DFT results

We ran DFT (PBEsol) on Zr4C3P [R-3m] and found that its average volume per atom is 14.0 Å^3/atom. When Sc6CoNi [Cmmm, No. 65] is calculated with DFT (PBEsol), the average volume per atom is 19.4 Å^3/atom. When In2Ga2PAs3 [Cc] (P1 order with 58% unlike pairs) is calculated with PET-MAD-S 1.6 (machine-learned potential), the average volume per atom is 24.9 Å^3/atom. When ZnInGaSe3Te [P1, No. 1] (+2.4% [100] uniaxial strain) is calculated with r2SCAN meta-GGA, the average volume per atom is 28.0 Å^3/atom. We ran r2SCAN meta-GGA on BaGd2Se3 [C2/m, No. 12] and found that its average volume per atom is 27.9 Å^3/atom. When alpha-boron is calculated with MACE-MPA-0 (machine-learned potential), the average volume per atom is 7.2 Å^3/atom. Experiment gives it a volume of 7.32 Å³/atom (diffraction). When SrLaZn2Si2 [Pmma, No. 51] is calculated with r2SCAN meta-GGA, the average volume per atom is 23.1 Å^3/atom. When Mn2Rh3Sb [P-3m1, No. 164] ((0001)-plane biaxial strain: +1.5%) is calculated with DFT (PBEsol), the average volume per atom is 14.9 Å^3/atom. When MgCd2HgS4 [I-42m, No. 121] (+0.8% [100] uniaxial strain) is calculated with DFT (PBEsol), the average volume per atom is 24.4 Å^3/atom. When silicon monotelluride [Cmc2_1, No. 36] (relaxed from Cmc2_1) is calculated with DFT-LDA, the average volume per atom is 26.4 Å^3/atom. When Mg2Sc6O [Fm-3m] (-4.5% biaxial strain in the (110) plane) is calculated with HSE12s, the average volume per atom is 19.7 Å^3/atom. When ZrW2 [P6_3/mmc, No. 194] is calculated with r²SCAN+SOC, the average volume per atom is 18.5 Å^3/atom. Experimentally, ZrW2 (Fd-3m) has a volume of 18.51 Å³/atom (diffraction). We ran MACE-MPA-0+D3(BJ) (machine-learned potential) on C2N2O6Se2 [C2/c] (remark: doubtful: it relaxed to a cell whose proportions differ from the given one's by over 8%) and found that its average volume per atom is 16.2 Å^3/atom. We ran DFT (PBEsol) on Ti4NiAg [P4/mmm, No. 123] ((110)-plane biaxial strain: -1%) and found that its average volume per atom is 15.3 Å^3/atom. We ran DFT (PBEsol) on MnIr4CuGa2 [P4/mmm, No. 123] (remark: not the ground state) and found that its average volume per atom is 13.3 Å^3/atom. We ran SevenNet-0 (machine-learned potential) on Y3ZnGa2 [I4/mmm, No. 139] and found that its average volume per atom is 23.1 Å^3/atom. We ran PET-OMat-S (machine-learned potential) on TaPd [P4/nmm, No. 129] (+2% [100] uniaxial strain) and found that its average volume per atom is 16.7 Å^3/atom. When C4H9N [P2_1/c, No. 14] is calculated with r²SCAN+D3(BJ), the average volume per atom is 7.5 Å^3/atom. Experimentally, it has a volume of 8.05 Å³/atom (135 K, diffraction). We ran PET-OMAD-S (machine-learned potential) on orthorhombic Ti3Sn (external pressure of 8 GPa) (remark: doubtful: it relaxed to a cell whose proportions differ from the given one's by over 8%) and found that its average volume per atom is 16.3 Å^3/atom. We ran r2SCAN meta-GGA on La2Zn3Ag5 [C2, No. 5] and found that its average volume per atom is 21.4 Å^3/atom. When RuCuO3 [R-3, No. 148] is calculated with DFT (PBEsol), the average volume per atom is 10.1 Å^3/atom. We ran OFR2 on BaPdZn3 [Pm-3m, No. 221] (external pressure of 6 GPa) and found that its average volume per atom is 21.2 Å^3/atom. When CaFeSb2 [P4/nmm, No. 129] (external pressure of 2 GPa) is calculated with r2SCAN meta-GGA, the average volume per atom is 23.7 Å^3/atom. We ran PET-OMat-S (machine-learned potential) on Co5GaAs [P4/mmm, No. 123] and found that its average volume per atom is 12.2 Å^3/atom.